{"compound": "K3NbO8", "space_group": "I-42m", "system": "+2% biaxial strain in the (110) plane, other dimensions held", "method": "DFT (PBEsol)", "average nearest-neighbor distance ⟨dNN⟩ [angstrom]": 1.838, "minimum distance from O to its nearest neighbors [angstrom]": 1.488, "longest O bond length in the first coordination shell [angstrom]": 1.489}
{"compound": "ordered Mg0.5Zn0.5O", "space_group": "P4/mmm", "method": "DFT (LDA)", "lattice parameter along the a axis [angstrom]": 2.970, "unit-cell parameter c [angstrom]": 4.190, "crystallographic density Dx [g/cm3]": 5.469, "average nearest-neighbor distance ⟨dNN⟩ [angstrom]": 2.095, "minimum distance from Mg to its nearest neighbors [angstrom]": 2.095, "longest Mg bond length in the first coordination shell [angstrom]": 2.100}
{"compound": "PbZnSe2", "space_group": "P3m1", "method": "RPBE", "theoretical energy gap [eV]": 1.03}
{"compound": "Hf4Pt3NiGe4", "space_group": "R3m", "method": "MACE-MPA-0 (machine-learned potential)", "volume per atom [Å^3/atom]": 18.9}
{"compound": "BaCaYNbO6", "space_group": "F-43m", "method": "DFT (PBE)", "lattice parameter along the a axis [angstrom]": 8.425, "crystallographic density Dx [g/cm3]": 5.056, "average nearest-neighbor distance ⟨dNN⟩ [angstrom]": 2.214}
{"compound": "anti-CdCl2-type Cs2O", "system": "under biaxial strain of -3.6% in the (0001) plane, other dimensions fixed", "method": "DFT (PBE)", "remark": "doubtful", "direction-averaged hole mass mh (harmonic mean) [mₑ]": 2.645}
{"compound": "InAl5P2As4", "space_group": "Pmm2", "system": "-2.4% biaxial strain in the (010) plane", "method": "DFT (PBEsol)", "direction-averaged hole mass mh (harmonic mean) [mₑ]": 0.262, "E_strained − E_unstrained [meV/atom]": 12.37, "average in-plane stress (σxx + σyy)/2 (tensile > 0) [GPa]": -3.594}
{"compound": "ordered PdGe0.5Si0.5", "space_group": "Pmc2_1", "method": "DFT (PBEsol)", "ΔEf [eV/atom]": -0.55}
{"compound": "SrPbPI", "space_group": "Pmm2", "method": "GLLB-SC", "remark": "doubtful", "electron effective mass [mₑ]": 0.88}
{"compound": "ZrN", "space_group": "P6_3/mmc", "system": "-1% uniaxial deformation along [0001]", "method": "AM05", "remark": "doubtful", "average vF [10⁵ m/s]": 4.768}
{"compound": "AgInTe2", "space_group": "P-4m2", "system": "at 1 GPa", "method": "DFT (PBE)", "relative volume variation [%]": -2.458}
{"compound": "HfFe4As2", "space_group": "P4_2/mnm", "method": "DFT (PBE)", "volume per atom [Å^3/atom]": 13.5}
{"compound": "orthorhombic FeS2", "method": "DFT (r2SCAN)", "electron effective mass [mₑ]": 1.55}
{"compound": "GaAlNAs", "space_group": "P3m1", "system": "-1% (0001) biaxial strain", "method": "DFT (LDA)", "volume per atom [Å^3/atom]": 16.0}
{"compound": "Ru6PdNiSi4", "space_group": "Pm", "system": "under biaxial strain of -2.25% in the (001) plane, other dimensions fixed", "method": "MACE-MPA-0 (machine-learned potential)", "E_strained − E_unstrained [meV/atom]": 25.47, "average in-plane stress (σxx + σyy)/2 (tensile > 0) [GPa]": -15.26}
{"compound": "Ag", "system": "at 5 GPa", "method": "DFT (r2SCAN)", "volume per atom [Å^3/atom]": 16.6, "measured": "Ag (Fm-3m) at ambient pressure: volume 17.06 Å³/atom (diffraction)"}